Calculated properties

When GaNi2As (Pmc21, no. 26) (-2% biaxial strain in the (001) plane) is calculated with MACE-MPA-0 (machine-learned potential), the strain energy Es is 4.065 meV per atom and the average in-plane stress (σxx + σyy)/2 (tensile > 0) is -2.395 GPa.
We ran DFT-PBE on Ta2ScLuSe8 (Cm, no. 8) and found that its orientationally averaged effective hole mass (harmonic average) is 0.514 m0.
When WVO4 (P21/c) (spins ferromagnetic) is calculated with DFT-r2SCAN, the net magnetization is 0.48 μB per atom.
We ran PET-OMat-S+D3(BJ) (machine-learned potential) on Sn4S7Se (P3m1, no. 156) and found that its polycrystalline shear modulus in the Voigt-Reuss-Hill approximation is 22.56 GPa, its modulus of elasticity (Hill average) is 56.05 GPa, its C11 is 125.8 GPa, its C12 is 36.07 GPa, its C13 is 10.66 GPa and its C33 is 33.71 GPa.
When B3Sb2As (Imm2, no. 44) (-1.5% biaxial strain in the (001) plane) is calculated with TASK, the conduction-band effective mass is 0.28 m0.
We ran DFT-PBE on CuTe (F-43m, no. 216) (remark: without LO-TO splitting) and found that its highest optical phonon frequency at Γ is 177 cm-1.
We ran DFT-PBE on L10 FePt (P4/mmm) (at 20 GPa) and found that its cell volume per atom is 12.9 Å^3/atom. When FePt (P4/mmm) at ambient pressure is measured, the volume is 13.80 Å³/atom (diffraction).
We ran DFT-r2SCAN on Cd6Te5Se (P31m, no. 157) and found that its conduction-band effective mass is 0.09 m0.